The neutral copper interstitial in H₄CoO₂Br₂ in C2/m (27-atom cell) was studied in PBEsol, where its largest shift of a host atom equals 1.877 Å.
Tantalum on the copper site in 2H delafossite AlCuO₂ (25% Ta) was studied in r²SCAN+rVV10 (remark: doubtful: differences from other cells or methods may come from unequal k-meshes, smearings or other settings), where its largest spin moment on one atom equals 0.151 μB.
A neutral Mn-on-La antisite in LaMnO3 in Pnma (40-atom cell, from the pure elements) was studied in r2SCAN (remark: doubtful), where its formation energy equals 5.44 eV.
Ta₃Ge₂(1 0 0) in P4/mbm (13.6 Å film) was studied in r²SCAN+SOC, where its surface energy equals 2.13 J/m2.
Ag₂SrS₂ in I4/mmm was studied in r2SCAN, where its volume equals 21.4 Å³/atom.
Within HSE06, GeSeTe in C2 is found to have a calculated widest gap near the Fermi level of 0.980 eV and a calculated gap between filled and empty levels of 0.980 eV.
Within r2SCAN, I substituting for Se in KAcSeTe in R3m (1 in 7) is found to have a lattice constant a of 4.716 Å, a lattice constant c of 23.87 Å, a mean distance from the doped site to its 6 nearest neighbours of 3.505 Å and a change in volume per atom of 0.630 %.
Lithium on the titanium site in C54-TiSi₂ (25% Li) was studied in PBEsol, where its density of states within about 0.4 eV of the Fermi level equals 0.389 states/eV per atom.
Within PBEsol, BiAlS₂(112̄0) in R3̄m (8.7 Å film) is found to have a calculated band gap of 0.00 eV.
ZrHf₂Sc₈ in P1̄ was studied in PET-OMat-S (machine-learned potential), where its volume equals 23.9 Å³/atom.
A sheet of SnGeO3 in P21/c (2 layers) was studied in HSE06, where its ionization energy equals 6.44 eV.
Within HSE06, antimony on the phosphorus site in ADP (H₆PNO₄) in I4̄2d (1 in 4) (remark: doubtful: it includes the strain energy of another functional's geometry) is found to have a substitution energy of 5.35 eV.
RuNbTa₂ in Fm3̄m was studied in HISS+SOC, where its calculated band gap equals 0.00 eV.
Cd2Hg2SeTeS2 in Cm was studied in PBEsol, where its volume equals 28.2 Å³/atom.
A neutral Ga interstitial in SrAg2InGa in Imm2 (25-atom cell, from the pure elements) was studied in MS-B86bl (remark: doubtful: it includes the strain energy of another functional's geometry), where its formation energy equals 0.88 eV.
Au₆PdMg(1 1 0) in Fmmm (9.3 Å film) was studied in PET-OMAD-S (machine-learned potential), where its surface energy equals 1.03 J/m2.
In experiments on MoZnO4 (P2/c), the optical gap is 3.17 eV (at an unstated temperature, by optical absorption, on a powder of microcrystals). Within HSE06, selenium on the oxygen site (3-fold site) in MoZnO₄ in P2/c (1 in 32) is found to have a calculated widest gap near the Fermi level of 1.992 eV and a calculated gap between filled and empty levels of 1.992 eV.
CoRhP(1 0 0) in P4/nmm (14.0 Å film) was studied in r²SCAN+rVV10, where its work function equals 5.05 eV.
A neutral vacancy on the palladium sublattice in PdNaKS₂ in Cmc2₁ (50-atom cell, from the pure elements) was studied in PBEsol, where its formation energy equals 2.95 eV.
Within PBEsol, europium on the barium site in Ba₂N₂At in P1̄ (1 in 12) is found to have a lattice constant a of 4.392 Å, a lattice constant b of 7.262 Å, a lattice constant c of 8.665 Å, a mean distance from the doped site to its 5 nearest neighbours of 2.534 Å and a change in volume per atom of -1.803 %.
AgNiPt₂(1 1 0) in P4/mmm (7.7 Å film) was studied in optPBE-vdW, where its net magnetic moment equals 0.31 μB/atom.
Sr2Ru3O8 in C2/m was studied in MACE-MPA-0 (machine-learned potential), where its lowest optical phonon at the zone centre (negative if imaginary) equals 77.68 cm⁻¹.
Within HSE06, FeMo₃S₄ in P1̄ is found to have a largest spin moment on one atom of 3.530 μB.
The (100) surface of Y5AsSb4 in I4/mmm (4.3 Å film) was studied in HSE12, where its ionization energy equals 4.70 eV.